Simulation summary

Crystal & Space group & Case & Functional & Remark & Theoretical lowest direct band-gap energy E$_{dir}$ [eV] & observed \\
\hline
(10$\bar{1}$1)-oriented A-type lutetium sesquioxide surface & P$\bar{3}$m1 & 8.1 Å thick & DFT-r2SCAN & - & 3.907 & bulk Lu2O3 (Ia-3): band gap 5.5 eV (optical edge) \\
(100)-oriented GaIn$_2$N$_3$ surface & Cmc2$_1$ & 15.6 Å thick & DFT (LDA) & - & 0.479 & - \\
Ga$_2$AlLi$_3$S$_6$ & C2 & sheet, 1-layer-thick film & DFT (LDA) & - & 2.637 & - \\
(110)-oriented titanium orthosilicate surface & Imm2 & 9.7 Å thick & DFT-PBEsol & - & 0.856 & - \\
(10$\bar{1}$0)-oriented wurtzite zinc monoxide surface & - & 5.7 Å thick & PBE0@PBE & - & 3.701 & bulk ZnO (wurtzite, P63mc): band gap 3.2 eV \\
GeSb2S2Te2 & R3m & sheet, 2 layers & HSEsol & doubtful: the step to a band edge, which was taken from another method's bands, may not hold here & 0.374 & - \\
(11$\bar{2}$0)-oriented zinc silicon nitride surface & P3m1 & 4.6 Å thick & DFT (LDA) & - & 1.112 & - \\
tetragonal bismuth(III) oxyiodide & P4/nmm & sheet, 2 ML & HSEsol & - & 2.574 & bulk BiOI (P4/nmm): smallest direct gap 1.94 eV (298 K, optical absorption) \\